Simulation summary

Formula, Space group, Case, experiment, Theory, Volume [Å³/atom]
2H-gallium monoarsenide, -, under biaxial strain of -3% in the (11-20) plane, unstrained GaAs (F-43m): volume = 22.59 Å³/atom (diffraction), r2SCAN+D3(BJ)-ATM, 21.6
CdPt5As, P4/mmm, -, -, HSE06 hybrid DFT, 16.2
Ti3SO5, No. 157, -, -, rVV10, 14.2
VCr3B2, Fmm2, -, -, vdW-DF3-opt2, 9.5
AgTeF6, No. 225, -, -, DFT (PBEsol), 19.7
RbAgPtF6, No. 149, -, -, PET-MAD-S 1.6+D3(BJ) (machine-learned potential), 19.1
fluorite-type cobalt disilicide, -, -, volume = 12.87 Å³/atom (diffraction), MACE-MPA-0 (machine-learned potential), 13.0
AgCuTl2S4, No. 121, under biaxial strain of +3.6% in the (001) plane, -, PET-MAD-S 1.6 (machine-learned potential), 24.1
Ag2Zn2In2TeSe5, No. 1, -, -, DFT (PBEsol), 26.5
In2Al3P4As, No. 160, -, -, DFT (PBEsol), 22.8
TlIrTe2, P-3m1, -, -, SG4, 26.6
MgPtPd2, No. 123, -, -, DFT (PBEsol), 14.9
Cr2MoRu, R-3m, -, -, MACE-MPA-0 (machine-learned potential), 13.3
C2H6Zn, No. 14, -, -, PET-OMat-S+D3(BJ) (machine-learned potential), 9.7
TaW3Mo4, Pmmm, +1.5% biaxial strain in the (100) plane, -, HISS, 16.1
InAl2N3, No. 44, under biaxial strain of +0.5% in the (010) plane, -, DFT (PBEsol), 12.0